First-principles data

HSE06 run on Pb2SSe (I41/amd), (101) surface, 10.7-Å-thick slab finished: calculated min. direct gap = 1.629 eV [experiment: bulk PbS0.5Se0.5 (alloy, Fm-3m): band gap = 0.33 eV (300 K)]
HSE06 run on Rb3CoH6 (Fm-3m), (110) surface, 6.0-Å-thick slab finished: calculated min. direct gap = 2.670 eV
HSE06 run on Li4CaSb2 (R-3m) finished: calculated min. direct gap = 2.191 eV
SCAN run on BaZrNb2O8 (P-3m1), (10-10) surface, 5.1-Å-thick slab finished: calculated min. direct gap = 1.607 eV
HSE12 run on Cs2PtHgBr6 (I4/mmm), (100) surface, 7.8-Å-thick slab finished: calculated min. direct gap = 3.134 eV
HISS run on SnGe4Se4Te (R3m), (11-20) surface, 8.0-Å-thick slab finished: calculated min. direct gap = 1.469 eV
rVV10 run on Pt2SSe2Te (P21) finished: calculated min. direct gap = 1.017 eV
r2SCAN run on YLuS3 (Cmcm), (110) surface, 10.7-Å-thick slab finished: calculated min. direct gap = 1.625 eV